We ran HSE06 on PbGe2Cl6 (space group C2/m, #12) ([100] axis strained uniaxially by -3%) and found that its theoretical lowest direct band-gap energy E_dir is 3.738 eV and its harmonic mean of the directional hole effective masses is 2.345 m0.
When BaAu3Cu2 (space group P6/mmm, #191) is calculated with HSE06, the formation enthalpy is -0.33 eV/atom.
When Ba3MnSb2O6 (space group P-3m1, #164) (under an applied pressure of 6 GPa) is calculated with r²SCAN, the electronic density of states near the Fermi level (within about 0.4 eV) is 0.163 states/eV per atom, the spin polarisation of the electronic states near the Fermi level is 28.29 % and the max. atomic spin moment ms is 4.297 μ_B.
We ran WC on ZnHfO3 (space group R3c) and found that its theoretical VBM–CBM gap is 3.52 eV.
When Fe6C3N2 (space group R-3m, #166) is calculated with vdW-DF-cx, the electronic density of states near the Fermi level (within about 0.4 eV) is 0.862 states/eV per atom.
We ran r²SCAN on manganous sulfate (space group Cmcm, #63) (+3% shear, axes [010] and [100]) and found that its harmonic mean of the directional hole effective masses is 1.297 m0, its max. atomic spin moment ms is 4.599 μ_B, its total energy per atom referenced to zero strain is 1.035 meV per atom and its shearing stress (τ) is 0.926 GPa. In the lab, unstrained MnSO4 (orthorhombic, Cmcm) shows an ordered moment of 4.8 μB (for Mn, 4.2 K).
We ran r2SCAN+rVV10 on Pd3Ga (space group P63/mmc, #194) and found that its V/N is 14.5 Å³/atom.
We ran LDA on LaCoSn4 (space group Cmcm, #63) (remark: doubtful: it includes the strain energy of another functional's geometry) and found that its formation enthalpy is -0.44 eV/atom.
We ran PBEsol on Sr4As2ClBr (space group P-1, #2) (under an applied pressure of 1.5 GPa) and found that its V/N is 29.4 Å³/atom.
When BaZrO3 (space group I4/mcm) (+4.5% shear strain between [100] and [001]) is calculated with DD-r2SCANH, the strong-absorption onset (α = 10 μm⁻¹) is 6.076 eV, the spectral reflectance at 589 nm is 12.31 %, the n(589 nm) is 2.081, the extinction coefficient at 589 nm is 0.000, the n(193 nm) is 2.731 and the extinction coefficient at 193 nm is 0.308.
We ran PBEsol on ZrNiGe4 (space group P4/mmm) (+2% biaxial strain in the (001) plane) and found that its electronic density of states near the Fermi level (within about 0.2 eV) is 0.441 states/eV per atom, its total energy per atom referenced to zero strain is 5.078 meV per atom and its average in-plane normal stress (+ tensile, − compressive) is 2.196 GPa.
We ran r2SCAN+rVV10 on TaCoSi (space group F-43m, #216) and found that its V/N is 14.5 Å³/atom.
When 4H-Ge (space group P63/mmc) is calculated with r²SCAN, the V/N is 22.8 Å³/atom. In experiments on Ge (Fd-3m), the volume is 22.64 Å³/atom (298 K, diffraction).
We ran r2SCAN+D3(BJ) on tin ditelluride (space group P63mc, #186) ([0001] axis strained uniaxially by +1.5%) and found that its lattice constant a is 4.141 angstrom, its lattice parameter c is 12.93 angstrom, its density is 6.469 g/cm^3, its average distance from each atom to its closest neighbor is 2.961 angstrom, its shortest Sn–neighbor distance in the first coordination shell is 2.958 angstrom and its maximum first-shell bond length around tin is 2.968 angstrom.
We ran AM05 on ZrNi2Cd5 (space group I4/mmm) (on the lattice of ZrNi2Al5) and found that its electronic density of states near the Fermi level (within about 0.2 eV) is 0.626 states/eV per atom.
When Pb3V2O7 (space group I4/mmm) is calculated with r²SCAN, the formation enthalpy is -1.95 eV/atom.